compound, space group, lab value, theory, volume [Å³/atom]
Ga4Te3, No. 58, -, r2SCAN+rVV10, 26.4
magnesium perchlorate (Mg(ClO4)2), No. 14, "volume 12.82 Å³/atom (296 K, diffraction)", r2SCAN, 12.9
Pr3RuGe2, No. 62, -, PBEsol, 24.8
La2CuSb4, No. 115, -, r2SCAN+rVV10, 27.6
Sc4TiS8, R-3m, -, r2SCAN, 20.6
BiAs2S4, No. 1, -, r2SCAN+rVV10, 24.6
Zr2CuGeSi3, No. 63, -, r2SCAN, 16.3
Sr8Bi5As, I-4, -, r2SCAN, 36.3
PdCd2Ga, No. 216, -, r2SCAN, 17.8
Pb3Sn, P-4m2, -, r2SCAN, 40.3
Zn3Mo2O9, No. 11, volume 14.68 Å³/atom (diffraction), r2SCAN, 14.6
Ti2TlC MAX phase, -, -, r2SCAN, 15.3